DFT-r2SCAN predicts that tetragonal NbAgO3 (remark: doubtful: it includes the strain energy of another functional's geometry) has an energy difference ΔE with respect to the Cmcm phase of 3.61 meV per atom. PET-MAD-S 1.6 (machine-learned potential) gives β-TeO3 (at 10 GPa) an atomic volume of 10.7 Å^3/atom. Measurements on TeO3 (R-3c) at ambient pressure find a volume of 11.27 Å³/atom (diffraction). PBE+D3(BJ) gives ZnMgNBr [R3m, no. 160] (at 1 GPa) a directionally averaged hole effective mass (harmonic mean) of 0.671 mₑ. MACE-MPA-0+D3(BJ) (machine-learned potential) gives ordered Ca0.5Sr0.5SnO3 [Fm-3m, no. 225] (remark: without LO-TO splitting) a top zone-centre optical mode of 827 cm^-1. PET-OMat-S (machine-learned potential) gives ordered Zr0.5Ti0.5Ge [Pmma, no. 51] a ΘD (elastic) of 312.6 K. HSE06@PBE gives fluorite-type SiO2 [Fm-3m] a calculated smallest direct gap of 3.628 eV. In experiments on SiO2 (P42/mnm), the optical gap is 8.75 eV (single crystal, 290 K, optical absorption threshold). DFT-PBE gives Al3PtCoNi [P4mm, no. 99] an atomic volume of 12.9 Å^3/atom. PBE+D3(BJ) predicts that ordered As2S1.5Te1.5 [C2/m, no. 12] has an atomic volume of 23.6 Å^3/atom. DFT-r2SCAN predicts that zinc-blende AlN (on the lattice of GaN) has a calculated band gap of 3.85 eV. Experiment gives unstrained AlN (zincblende, F-43m) a band gap of 5.34 eV. DFT-r2SCAN gives Pb2ZrSnO6 [Pmm2] (-0.75% uniaxial strain along [100]) a calculated smallest direct gap of 3.269 eV. DFT-PBEsol predicts that Zn5HgSTe5 [P3m1, no. 156] has a c44 of 17.94 GPa, a Poisson's ratio (Voigt–Reuss–Hill average) of 0.318, a longitudinal wave speed cL in a polycrystal of 3.591 km/s, a transverse sound velocity vt of the polycrystalline aggregate of 1.854 km/s and a ΘD (elastic) of 204.9 K. WC predicts that NbTaC [P2/m, no. 10] has a density of states within about 0.2 eV of the Fermi energy of 0.312 states/eV per atom. DFT (LDA) gives SnMo2ZrS8 [P2, no. 3] a density of states within about 0.4 eV of the Fermi energy of 0.536 states/eV per atom. DFT-PBE predicts that cuprite-type Ag2O (+3.6% shear strain between [001] and [110]) has an E_strained − E_unstrained of 0.055 meV per atom and a shear stress τ of 0.043 GPa. MS2 gives ordered Ga0.5Al0.5As [P3m1, no. 156] (at 1 GPa) an electron effective mass m* of 0.11 mₑ. PBE+D3(BJ) gives AlB7P8 [P-6m2, no. 187] (at 1.5 GPa) a (V − V0)/V0 of -4.263 %. DFT-r2SCAN predicts that BaSrTi2O6 [P4/mmm] (at 12 GPa) has a calculated band gap of 2.28 eV. Measurements on Ba0.5Sr0.5TiO3 (alloy, Pm-3m) find an optical gap of 3.05 eV (film, spin-coated at 5500 rpm on Si(100), annealed 850 C, reflectance Tauc plot). MACE-MPA-0 (machine-learned potential) gives ZrO2 [C2/m, no. 12] an atomic volume of 15.4 Å^3/atom. In the lab, ZrO2 (P21/c) shows a volume of 11.74 Å³/atom (diffraction). DFT-PBE predicts that Sn2ZrPb3O9 [Amm2, no. 38] has an atomic volume of 14.9 Å^3/atom. DFT-PBE predicts that GaCuCoCr [P4mm, no. 99] (at 12 GPa) has a calculated band gap of 0.00 eV. PBE+D3(BJ) predicts that Se [Pbam, no. 55] has a mass per unit volume of 5.628 g cm⁻³, an avg. NN distance rNN of 2.477 Å, a lattice parameter along the a axis of 4.125 Å, a unit-cell parameter b of 8.375 Å, a lattice constant c of 2.698 Å and a min. NN distance for Se of 2.477 Å. When Se (phase not stated) is measured, the density is 4.79 g/cm³ (at STP). DFT-r2SCAN predicts that TaLiO3 [Cmcm, no. 63] has a calculated band gap of 3.88 eV. In the lab, TaLiO3 (R3c) shows a band gap of 4.7 eV. DFT-PBEsol gives Al2Ga3InN6 [P3m1, no. 156] (+1% biaxial strain in the (11-20) plane) a directionally averaged hole effective mass (harmonic mean) of 0.661 mₑ, an E_strained − E_unstrained of 2.545 meV per atom and a mean in-plane normal stress in the tension-positive convention of 3.595 GPa. DFT-PBE predicts that GeCSi2O8 [P3, no. 143] (at 10 GPa) has a lattice parameter along the a axis of 4.569 Å, a lattice constant c of 8.288 Å, a mass per unit volume of 2.979 g cm⁻³, an avg. NN distance rNN of 1.513 Å, a shortest Si–X distance (X in the first shell) of 1.584 Å and a d_max from Si to its first coordination shell of 1.611 Å. DFT-PBE gives Al2RuBiO6 [R3, no. 146] (on the lattice of BiRuFe2O6) a density of states within about 0.2 eV of the Fermi energy of 0.474 states/eV per atom, a spin polarization near EF of -99.09 % and a largest single-site spin moment (m_max) of 0.586 Bohr magnetons. DFT (LDA) predicts that MoNaSe3 [Pm-3m, no. 221] has a bulk modulus of 79 GPa. DFT-PBE gives HgCd2S2Se [P3m1, no. 156] (+1.6% biaxial strain in the (0001) plane, other dimensions held) an E_strained − E_unstrained of 4.223 meV per atom and a mean in-plane normal stress in the tension-positive convention of 1.680 GPa. DFT-r2SCAN gives hexagonal GeO2 (remark: doubtful: it includes the strain energy of another functional's geometry) an energy difference ΔE with respect to the P41212 phase of -13.88 meV per atom. DFT-r2SCAN predicts that Ni3Fe [Pm-3m, no. 221] (on the lattice of FePd3) has a density of states within about 0.2 eV of the Fermi energy of 0.656 states/eV per atom, an average Fermi velocity of 3.418 10⁵ m/s, a spin polarization near EF of -48.88 % and a largest single-site spin moment (m_max) of 3.447 Bohr magnetons. As measured, unstrained Ni3Fe (Cu3Au type (L1_2), Pm-3m) has an ordered moment of 2.97 μB (for Fe, 298 K, neutron diffraction and magnetization). SevenNet-l3i5+D3(BJ) (machine-learned potential) gives ordered HfSn0.5Ge0.5O4 [Immm, no. 71] (-1.2% uniaxial strain along [100]) an E_strained − E_unstrained of 1.765 meV per atom and a uniaxial tensile stress (negative in compression) of -4.015 GPa. rev-vdW-DF2 predicts that PbSiCSn [R3m, no. 160] (at 3 GPa) has a (V − V0)/V0 of -4.378 %. DFT-PBE predicts that an isolated sheet of Sb3InSe2Te4 (+0.75% uniaxial strain in its plane, at right angles to a shortest lattice vector) has a lattice parameter along the a axis of 4.213 Å, a unit-cell parameter b of 7.404 Å, an avg. NN distance rNN of 2.918 Å, a distance between the outermost atomic planes of 7.001 Å, a shortest Sb–X distance (X in the first shell) of 2.888 Å and a d_max from Sb to its first coordination shell of 3.220 Å.